Computed values

CSi3 (space group C2/m, monoclinic); DFT (r2SCAN); volume per atom: 14.8 A^3/atom
CrPdOSe (space group Pm, monoclinic), uniaxial strain ε = +1.5% along [100]; PET-OMat-S (machine-learned potential) (remark: doubtful: it relaxed to a cell whose proportions differ from the given one's by over 8%); volume per atom: 16.1 A^3/atom
HfGe2Si3N8 (space group C2, monoclinic), -2% biaxial strain parallel to (001); MACE-MPA-0 (machine-learned potential); volume per atom: 10.9 A^3/atom
Cu2InGaO4 (space group P-6m2, hexagonal), uniaxial strain ε = -0.75% along [0001]; BLYP+D3(BJ); volume per atom: 12.8 A^3/atom
Ca2MgPdZn (space group Imm2); DFT (PBE); volume per atom: 24.5 A^3/atom
AuCuSn2 (space group P-3m1, trigonal); PET-OMAD-S (machine-learned potential); volume per atom: 20.3 A^3/atom
VMoO5 (space group I4mm); PET-MAD-S 1.6 (machine-learned potential); volume per atom: 16.3 A^3/atom [expt.: VMoO5 (P4/n): volume 13.30 Å³/atom (diffraction)]
Cs2Ge2Cl3Br3 (space group P-4m2, tetragonal); PET-OMAD-S (machine-learned potential); volume per atom: 30.6 A^3/atom
AsSbO4 (space group Pnna, orthorhombic); SevenNet-0 (machine-learned potential); volume per atom: 13.1 A^3/atom [expt.: AsSbO4 (P21/m): volume 14.65 Å³/atom (diffraction)]
Sc3InN4 (space group C2/m, monoclinic), uniaxial strain ε = +0.75% along [001]; PET-OMat-S (machine-learned potential); volume per atom: 12.0 A^3/atom
ScGaN2 (space group P4/mmm, tetragonal), uniaxial strain ε = -1.6% along [100]; DFT (LDA); volume per atom: 10.1 A^3/atom
NaCl-type ZrAs; PET-OMat-S (machine-learned potential); volume per atom: 20.5 A^3/atom [expt.: ZrAs (P63/mmc): volume 20.16 Å³/atom (diffraction)]
TiW (space group Cmmm, orthorhombic); PW91; volume per atom: 16.1 A^3/atom
MoNb2N3 (space group P-62m); DFT (PBE); volume per atom: 10.5 A^3/atom
Sn2Si3CGe4 (space group R3m), at 4 GPa; GFN1-xTB (tight binding); volume per atom: 20.9 A^3/atom
MgTiO3 (space group R-3c, rhombohedral); rigid-ion Morse (force field); volume per atom: 10.3 A^3/atom [expt.: MgTiO3 (R-3): volume 10.25 Å³/atom (diffraction)]